DFT results

Formula & Symmetry & System & observed & Theory & Result \\
\hline
CaAl2Si2-type BaCd$_{2}$As$_{2}$ & - & - & - & r2SCAN+rVV10 & net moment 0.0 μB per atom \\
NbCoSi & P$\bar{6}$2m & - & - & DFT (r2SCAN) & density 7.46 g/cm³; energy above competing phases 101 meV/atom; cohesive energy 5.86 eV/atom; states at Fermi level 0.40 per eV per atom \\
Mn$_{3}$Ni$_{5}$ & Cmmm & - & - & DFT (r2SCAN) & calculated band gap 0.0 eV \\
Ga3AsSe3 & Pmm2 & - & Ga2.25As0.75Se2.25 (alloy, sphalerite, F-43m): band gap = 1.7 eV (conductivity and Hall vs temperature) & r2SCAN+rVV10 & calculated band gap 0.9 eV \\
Sc4SbAs3 & Pm-3m & - & - & r2SCAN+rVV10 & density 5.05 g/cm³; energy above competing phases 55 meV/atom; cohesive energy 5.03 eV/atom; states at Fermi level 0.12 per eV per atom \\
B$_{2}$ONF & Cmcm & - & - & r2SCAN+rVV10 & shear modulus 27 GPa; Young's modulus 69 GPa \\
BiSn$_{5}$Se$_{6}$ & P$\bar{1}$ & - & - & rev-vdW-DF2 & net moment 0.0 μB per atom \\
ScTi6Ru7 & R-3 & (40-41) surface & - & DFT (r2SCAN) & surface energy 3.0 J/m² \\
WRh & Pnma & - & - & DFT (r2SCAN) & spin polarisation of the current, negative for the minority spin 0.00 %; lowest plasma frequency of any direction 3.97 eV; highest plasma frequency of any direction 4.84 eV; resistivity times mean free path 10.7 10⁻¹⁶ Ω m²; resistivity times mean free path, along the best axis 8.6 10⁻¹⁶ Ω m²; resistivity times mean free path, along the worst axis 12.4 10⁻¹⁶ Ω m² \\
LaMnSi(001) & P4/nmm & - & - & DFT (r2SCAN) & surface energy 0.6 J/m² \\
Ga$_{20}$Nb$_{4}$SiO$_{40}$ & C2/m & - & - & DFT (r2SCAN) & density 5.53 g/cm³; energy above competing phases 32 meV/atom; cohesive energy 5.32 eV/atom \\
Ta$_{3}$AsS$_{6}$ & P6$_{3}$/mcm & - & - & DFT (PBEsol) & shear modulus 56 GPa; Young's modulus 132 GPa \\
CrSn6Ge6Te13 & P1 & (010) surface & - & DFT (PBEsol) & surface energy 0.3 J/m² \\
Ni$_{2}$AsTe(10$\bar{1}$1) & P$\bar{6}$m2 & slab: large & - & DFT (r2SCAN) & adsorption energy of F by r2SCAN -0.06 eV \\
CsBeSbSiTe$_{2}$ & P222$_{1}$ & - & - & HSE06+D3 & energy of formation -0.2 eV per atom \\
ordered In$_{0.8}$Ga$_{0.2}$As(120) & I$\bar{4}$ & - & - & r2SCAN+rVV10 & ionization potential 5.1 eV \\
PdCr2O6 & P42/mnm & - & - & DFT (r2SCAN) & shear modulus 108 GPa; Young's modulus 283 GPa \\
CsAu & Fm-3m & - & CsAu (Pm-3m): volume = 38.60 Å³/atom (293 K, diffraction) & r2SCAN+rVV10 & volume 46 Å³ per atom \\
Mn$_{8}$Ga$_{2}$Al$_{7}$Sn & Cmcm & - & - & DFT (r2SCAN) & net moment 0.0 μB per atom \\
MgZnHfO$_{4}$ & P4$_{1}$22 & - & - & hybrid DFT (HSE06) & calculated band gap 5.3 eV \\
Ta$_{7}$MoN$_{8}$ & P$\bar{6}$m2 & - & - & DFT (r2SCAN) & net moment 0.0 μB per atom \\
Cu$_{3}$Nb$_{4}$O$_{14}$ & P2$_{1}$/c & - & - & DFT (r2SCAN) & energy of formation -2.1 eV per atom \\
TaPt$_{7}$(101) & P4/mmm & - & - & DFT (r2SCAN) & work function 5.0 eV \\
Hf$_{2}$ZrTa$_{2}$Fe$_{2}$Os$_{5}$Ir$_{3}$Al$_{5}$(201) & C2 & nonmagnetic calculation & - & DFT (r2SCAN) & surface energy 2.8 J/m² \\